pilsenite (Bi₄Te₃) / PBE+D3(BJ) / lattice parameter a: 4.445 Å / unit-cell parameter c: 41.51 Å [experiment: a = 4.446, c = 41.94 Å (pilsenite, X-ray diffraction)]
monoclinic MoWO₆ in P2₁/m, No. 11, N(O) center (site 6 of 6), x_N = 8.33% / rev-vdW-DF2 / lattice parameter a: 3.875 Å / unit-cell edge length b: 3.745 Å / unit-cell parameter c: 14.18 Å / mean dopant-site bond length (CN = 2): 1.962 Å / lattice volume change on a per-atom basis: 0.854 %
cubic perovskite BaNbO3 in Pm-3m / DFT (PBE) / lattice parameter a: 4.121 Å / calculated density: 6.602 g cm⁻³ / avg. NN distance r_NN: 2.231 Å / Nb–neighbour distance averaged over the 6 closest atoms: 2.060 Å [experiment: a = 4.039 Å (diffraction)]
cubic YF₃ (yttrium trifluoride) in Pm3̄m, No. 221, Sn(Y) center, substitution level 1/8 / DFT (PBE) / lattice parameter a: 4.372 Å / mean dopant-site bond length (CN = 6): 2.176 Å / lattice volume change on a per-atom basis: -0.265 %
AlZr₂C MAX phase in P6₃/mmc, No. 194 / DFT (PBEsol) / lattice parameter a: 3.291 Å / unit-cell parameter c: 14.52 Å [experiment: a = 3.32, c = 14.56 Å]
hexagonal MoTaSe₄ in P6̄m2, No. 187, Br(Se) center (next to 3 Ta), substitution level 1/16 / PBE+D3(BJ) / lattice parameter a: 3.360 Å / unit-cell parameter c: 12.60 Å / mean dopant-site bond length (CN = 3): 2.674 Å / lattice volume change on a per-atom basis: 1.016 %
In4Te3 in R-3m, Cl substituting for Te (site 2 of 2), 8.33% Cl / DFT (r2SCAN) / lattice parameter a: 4.360 Å / unit-cell parameter c: 39.42 Å / mean dopant-site bond length (CN = 6): 3.210 Å / lattice volume change on a per-atom basis: 0.655 %
MgYAg in P31m, Zr substituting for Y, 1 in 9 / DFT (r2SCAN) / lattice parameter a: 7.607 Å / unit-cell parameter c: 4.146 Å / mean dopant-site bond length (CN = 11): 3.197 Å / lattice volume change on a per-atom basis: -1.617 %
zinc-blende gallium(III) phosphide in F4̄3m, No. 216 / DFT (PBEsol) / lattice parameter a: 5.435 Å / calculated density: 4.166 g cm⁻³ / avg. NN distance r_NN: 2.353 Å / Ga–neighbour distance averaged over the 4 closest atoms: 2.353 Å [experiment: a = 5.45 Å (zincblende, table headed low temperature), density 4.129 g/cm³ (300 K)]
trigonal Si₂CGe in P3m1, No. 156 / DFT (PBE) / lattice parameter a: 3.533 Å / unit-cell parameter c: 5.972 Å / calculated density: 3.621 g cm⁻³ / avg. NN distance r_NN: 2.062 Å / min. internuclear distance: 1.923 Å
tetragonal Al₅Cd₂ in I4/mmm, No. 139, Ag(Cd) center, substitution level 1/10 / DFT (PBEsol) / lattice parameter a: 2.916 Å / unit-cell parameter c: 29.22 Å / mean dopant-site bond length (CN = 12): 2.930 Å / lattice volume change on a per-atom basis: -0.991 %
trigonal GaInSe₂ in P3m1, No. 156 / PBE+D3(BJ) / lattice parameter a: 3.896 Å / unit-cell parameter c: 16.28 Å
WS2, sheet / DFT (r2SCAN) / lattice parameter a: 3.182 Å / distance between the outermost atomic planes: 3.120 Å
WTaSe₄, Fe(Ta) center in a sheet, substitution level 1/6 / DFT (PBE) / lattice parameter a: 3.369 Å / unit-cell edge length b: 5.858 Å / distance between the outermost atomic planes: 3.420 Å / mean dopant-site bond length (CN = 6): 2.446 Å / change in the in-plane area per atom: -1.754 %
monoclinic CuP₂ (copper diphosphide) in P2₁/c, No. 14 / DFT (r2SCAN) / lattice parameter a: 5.768 Å / unit-cell edge length b: 4.794 Å / unit-cell parameter c: 7.506 Å [experiment: a = 5.8, b = 4.806, c = 7.526 Å (X-ray diffraction, on the paper's own axes)]
bcc elemental iron, Hf(Fe) center, x_Hf = 3.12% / DFT (PBE) / lattice parameter a: 2.866 Å / mean dopant-site bond length (CN = 8): 2.569 Å / lattice volume change on a per-atom basis: 2.515 %
trigonal GaInN₂ in P3m1, No. 156, P(N) center (site 3 of 6), substitution level 1/18 / DFT (PBEsol) / lattice parameter a: 3.389 Å / unit-cell parameter c: 16.64 Å / mean dopant-site bond length (CN = 4): 2.281 Å / lattice volume change on a per-atom basis: 3.255 %
hexagonal HfW₂TaSe₈ in P6̄m2, No. 187, P(Se) center (site 2 of 4), x_P = 12.5% / PBE+D3(BJ) / lattice parameter a: 3.343 Å / unit-cell parameter c: 25.55 Å / mean dopant-site bond length (CN = 3): 2.647 Å / lattice volume change on a per-atom basis: -2.819 %
trigonal Y₃Si₂I in P3̄m1, No. 164 / DFT (PBEsol) / lattice parameter a: 4.137 Å / unit-cell parameter c: 10.61 Å
orthorhombic ZnCuAgPt in Pmm2, No. 25 / DFT (r2SCAN) / lattice parameter a: 2.778 Å / unit-cell edge length b: 3.835 Å / unit-cell parameter c: 5.425 Å
monoclinic Mo₃W₅ in C2/m, No. 12, Re(Mo) center (next to 4 Mo and 4 W), x_Re = 11.1% / DFT (PBEsol) / lattice parameter a: 5.448 Å / unit-cell edge length b: 17.76 Å / unit-cell parameter c: 2.729 Å / mean dopant-site bond length (CN = 8): 2.721 Å / lattice volume change on a per-atom basis: -0.195 %
RhCoAl2 in P4/mmm / DFT (PBE) / lattice parameter a: 2.940 Å / unit-cell parameter c: 5.829 Å
Ni3In2Bi2 in C2/m / DFT (r2SCAN) / lattice parameter a: 12.44 Å / unit-cell edge length b: 4.192 Å / unit-cell parameter c: 5.414 Å / calculated density: 10.16 g cm⁻³ / avg. NN distance r_NN: 2.679 Å / β (conventional cell): 107.7 degrees
monoclinic Sc₇Cl₁₀ (heptascandium decachloride) in C2/m, No. 12 / DFT (PBEsol) / lattice parameter a: 18.79 Å / unit-cell edge length b: 3.498 Å / unit-cell parameter c: 12.20 Å [experiment: a = 18.62, b = 3.537, c = 12.25 Å (single crystal, single-crystal X-ray diffraction, on the paper's own axes)]